Calculated properties

## CoPt₂Si₆ (#164)
PET-OMat-S (machine-learned potential) results
remark: without LO-TO splitting
highest-frequency Γ mode without LO–TO splitting: 384 cm⁻¹

## 3R-MoSe2 (R3m), +0.75% biaxial strain in the (0001) plane
PBE+D3(BJ) results
remark: without LO-TO splitting
highest-frequency Γ mode without LO–TO splitting: 344 cm⁻¹
experiment: MoSe2 (2H, P63/mmc): highest zone-centre phonon = 353 cm⁻¹ (few layers, film, 2 layers, 300 K, confocal Raman)

## CoAg (#221)
SevenNet-l3i5 (machine-learned potential) results
remark: without LO-TO splitting
highest-frequency Γ mode without LO–TO splitting: 216 cm⁻¹

## NaCd₃ (#221)
PET-MAD-S 1.6 (machine-learned potential) results
remark: without LO-TO splitting
highest-frequency Γ mode without LO–TO splitting: 185 cm⁻¹

## SrAl₂SnO₆ (#121)
DFT (r2SCAN) results
remark: without LO-TO splitting
highest-frequency Γ mode without LO–TO splitting: 766 cm⁻¹

## L12 TaIr₃ (#221)
SevenNet-0 (machine-learned potential) results
remark: without LO-TO splitting
highest-frequency Γ mode without LO–TO splitting: 107 cm⁻¹

## KLaO₂ (#166)
DFT (r2SCAN) results
remark: without LO-TO splitting
highest-frequency Γ mode without LO–TO splitting: 420 cm⁻¹

## B20 CoGe, at 2 GPa
DFT-PBEsol results
remark: without LO-TO splitting
highest-frequency Γ mode without LO–TO splitting: 303 cm⁻¹